TiZr2HfO8 (No. 121), biaxial ε_∥ = -2%, (110) plane
functional: PBEsol
atomic volume: 10.7 Å^3/atom

W2As3 (No. 12)
functional: PBE
atomic volume: 17.7 Å^3/atom

Al6Pt3Co (No. 156), biaxial ε_∥ = +0.8%, (0001) plane
functional: PBEsol
atomic volume: 15.4 Å^3/atom

GeSiO4 (No. 166)
functional: rigid-ion Morse (force field)
atomic volume: 18.9 Å^3/atom

NaRbHI (No. 99), [001] axis strained uniaxially by -1%
functional: PBE+D3
atomic volume: 33.6 Å^3/atom

SnNb3S8 (No. 160)
functional: LDA
atomic volume: 19.1 Å^3/atom

WSiC2 (No. 160)
functional: RPBE
atomic volume: 11.9 Å^3/atom

V3Ti4N7 (No. 12), [100] axis strained uniaxially by -1%
functional: LDA
atomic volume: 8.7 Å^3/atom

Zn3MgS3Te (No. 156), [11-20] axis strained uniaxially by -1.5%
functional: PBE+D3(BJ)
atomic volume: 22.5 Å^3/atom

α-GeTe (No. 160), biaxial ε_∥ = +1.6%, (11-20) plane
functional: PBE
atomic volume: 28.9 Å^3/atom
observed: unstrained GeTe (Fm-3m): volume = 26.81 Å³/atom (diffraction)

WZ GaAs, [0001] axis strained uniaxially by +2.4%
functional: AM05
atomic volume: 23.6 Å^3/atom
observed: unstrained GaAs (F-43m): volume = 22.59 Å³/atom (diffraction)

SiO2 (No. 46), [100] axis strained uniaxially by -0.75%
functional: non-SCC DFTB (tight binding)
atomic volume: 16.8 Å^3/atom
observed: unstrained SiO2 (P3121): volume = 12.62 Å³/atom (diffraction)

Mo4S3Se4Te (No. 8), [010] axis strained uniaxially by +1.6%
functional: PBE+D3(BJ)
atomic volume: 19.5 Å^3/atom

AlIn2As3 (No. 156), [11-20] axis strained uniaxially by -1.2%
functional: PBEsol
atomic volume: 26.1 Å^3/atom

GeAs2S2Te2 (Imm2)
functional: PBEsol
atomic volume: 23.8 Å^3/atom

In8P3As5 (No. 38), Amm2 ordered phase, 42% dissimilar pairs
functional: GFN1-xTB (tight binding)
atomic volume: 27.5 Å^3/atom